Simulation summary

Within PET-OMat-S (machine-learned potential), Mn₂TlP₃ in #187 (at 9 GPa) is found to have a cell volume per atom of 15 Å³/atom.

rock salt ScN in #225 (-2.25% biaxial strain in the (001) plane) was studied in DFT-PBEsol, where its energy relative to the unstrained structure equals 19.03 meV/atom and its average in-plane stress (σxx + σyy)/2 (tensile > 0) equals -12.54 GPa.

Within DFT-PBEsol, HgZn₂SeTe₂ in #44 is found to have a length of lattice vector a of 4.286 angstrom, a b-axis lattice constant of 4.314 angstrom, a lattice parameter c of 18.27 angstrom, a ρ_calc of 6.542 g cm⁻³ and an average nearest-neighbour interatomic distance of 2.588 angstrom.

Ba₄BiSb in #107 (-3% biaxial strain in the (001) plane) was studied in DFT-r2SCAN, where its energy relative to the unstrained structure equals 12.77 meV/atom and its average in-plane stress (σxx + σyy)/2 (tensile > 0) equals -1.495 GPa.

Within PW91, GaH2F in P4/mmm (remark: without LO-TO splitting) is found to have a highest phonon wavenumber at q = 0 (without LO–TO splitting) of 1653 cm-1.

NiAg₉ in #187 was studied in EAM (force field) (remark: without LO-TO splitting), where its highest phonon wavenumber at q = 0 (without LO–TO splitting) equals 215 cm-1.

ScGe₂SbTe₅ in #156 was studied in rVV10, where its bulk elastic modulus equals 42 GPa.

Within HSEsol, MgV₂O₆ in #12 is found to have a calculated min. direct gap of 4.076 eV.

Cs₂ZrCl₆ in #225 was studied in DFT-PBEsol, where its one-third of the trace of the high-frequency dielectric tensor equals 2.786, its zero-frequency electronic refractive index (directional average) equals 1.669 and its Δn (ne − no) equals 0.000.

Experiment gives unstrained SiO2 (P41212) a volume of 14.36 Å³/atom (301 K, diffraction). Within non-SCC DFTB (tight binding), alpha-cristobalite SiO₂ (-1% uniaxial strain along [001]) is found to have a cell volume per atom of 13 Å³/atom.

Within HSE06@PBE, Rb₂FCl in #28 (-1.5% uniaxial strain along [100]) is found to have a calculated min. direct gap of 6.192 eV.

When Mg3Sb2 (P-3m1) is measured, the volume is 26.18 Å³/atom (diffraction). α-Mg₃Sb₂ was studied in DFT-PBEsol, where its cell volume per atom equals 26 Å³/atom.